First-principles data

anti-NiAs-type niobium nitride, initial structure: P63/mmc / PET-MAD-S 1.6 (machine-learned potential) / volume 11 Å³ per atom; vs measured: volume 10.55 Å³/atom (diffraction)